When Zr0.5Ti0.5O2 (alloy, Pbcn) at ambient pressure is measured, the band gap is 3.65 eV (diffuse reflectance at room temperature). At the HSE06 level, ordered Zr0.5Ti0.5O2 (space group I41md) (under 12 GPa pressure) shows a calculated smallest direct gap of 4.265 eV.
According to MS0, C10H8N2Se2 (space group P21/c) has a calculated smallest direct gap of 2.879 eV.
Experiment gives Bi2S3 (Pnma) a smallest direct gap of 1.7 eV (electrodeposited film). According to rev-vdW-DF2, bismuthinite (bismuth sulphide) (space group Pnma) (-2% uniaxial strain parallel to [001]) has a calculated smallest direct gap of 1.236 eV.
According to r2SCAN, Cd6Pb2S7Se (space group P3m1) has a calculated smallest direct gap of 1.377 eV.
According to PBEsol, InScY2Na4S8 (space group C2/m) (in the Na4Y2ScInSe8 lattice) has a calculated smallest direct gap of 1.011 eV.
At the HISS level, CAsF5N2OSe2 (space group P21/c) shows a calculated smallest direct gap of 3.542 eV.
At the LDA level, C6H6S6 (space group P21/c) ([010] axis strained by +2.4%, remaining dimensions unchanged) (remark: doubtful: a control may not isolate what it is meant to, or may not be quite as described) shows a calculated smallest direct gap of 2.288 eV.
According to r²SCANh, Pb2LaBiO6 (space group C2/m) has a calculated smallest direct gap of 2.769 eV.
According to r²SCAN+rVV10, C18H12N6NiS4 (space group P-1) (under 3 GPa pressure) has a calculated smallest direct gap of 1.198 eV.
According to HSE06, Pd2HfSe6 (space group C2/m) ((010) biaxial strain, ε = +2%) has a calculated smallest direct gap of 1.105 eV.
According to AM05, LuKO2 (space group P63/mmc) (under 20 GPa pressure) has a calculated smallest direct gap of 3.799 eV.
Measurements on unstrained SnO2 (rutile, P42/mnm) find a band gap of 3.7 eV. At the HSE06 level, tetragonal rutile tin(IV) oxide (-2.25% biaxial (100) strain at constant perpendicular cell length) shows a calculated smallest direct gap of 3.502 eV, a hole mass (harmonic mean over directions) of 1.371 m_e, an energy relative to the unstrained cell of 20.98 meV/atom and a mean in-plane stress, positive in tension of -12.41 GPa.
At the HSE06 level, Cd2CaK2Te4 (space group C2/m) shows a calculated smallest direct gap of 2.112 eV.
At the HSE06 level, InGa5P2As4 (space group Pm) (-1.2% biaxial strain in the (001) plane) shows a calculated smallest direct gap of 1.383 eV, a hole mass (harmonic mean over directions) of 0.182 m_e, an energy relative to the unstrained cell of 3.559 meV/atom and a mean in-plane stress, positive in tension of -2.113 GPa.
At the LDA level, Li2PbNb2O7 (space group I4/mmm) shows a calculated smallest direct gap of 2.135 eV.
At the DD-PBE0 level, CaSrNI (space group R-3m) shows a calculated smallest direct gap of 3.362 eV.
According to M06, Cd5Mg2STe6 (space group Cm) (+2% uniaxial strain parallel to [010]) has a calculated smallest direct gap of 2.172 eV.
Experimentally, unstrained SiO2 (P42/mnm) has an optical gap of 8.75 eV (single crystal, 290 K, optical absorption threshold). According to M05-2X, SiO2 (space group P6222) (-2.4% uniaxial strain along [0001]) has a calculated smallest direct gap of 11.03 eV.
At the B1WC level, Fe2Al3Ga (space group C2) (on the lattice of Ru2Al3Ga) shows a calculated smallest direct gap of 1.290 eV.
At the GW (G0W0@HSE06) level, wolframite-type scandium orthotantalate shows a calculated smallest direct gap of 6.487 eV.
At the HSE06 level, SrTl2MoWO8 (space group R3m) shows a calculated smallest direct gap of 4.914 eV.
At the r2SCAN level, Al3Ga2InAs6 (space group P3m1) shows a calculated smallest direct gap of 0.701 eV.
According to HSE06, CdPb3SeTe3 (space group Cm) (+3% biaxial (001) strain at constant perpendicular cell length) has a calculated smallest direct gap of 1.325 eV.
According to DD-RSH-CAM, SrBa2I6 (space group P-62m) (-1.6% uniaxial strain parallel to [11-20]) has a calculated smallest direct gap of 4.493 eV.
According to DD-RSH-CAM, C52H32N6 (space group P-1) (under 1 GPa pressure) has a calculated smallest direct gap of 3.440 eV.
At the PBEsol level, AlTlPAs (space group Pmm2) (in the InAlPAs lattice) shows a calculated smallest direct gap of 0.196 eV.
At the HSE06 level, potassium hexaiodotellurate(IV) (space group I4/m) (in the K2TeAt6 lattice) shows a calculated smallest direct gap of 2.575 eV and a hole mass (harmonic mean over directions) of 1.092 m_e.
At the r²SCAN0 level, LiSrAs (space group P63/mmc) shows a calculated smallest direct gap of 2.889 eV.
According to r²SCAN+rVV10, ordered Sr0.75Ca0.25O (space group Pm-3m) has a calculated smallest direct gap of 3.744 eV.
At the r²SCAN+SOC level, Al2B2P3As (space group P3m1) shows a calculated smallest direct gap of 0.495 eV.
According to SCAN, RbClF6 (space group R-3m) has a calculated smallest direct gap of 3.700 eV.
At the WC level, dilead silicate (space group Pnma) (under 5 GPa pressure) shows a calculated smallest direct gap of 3.040 eV.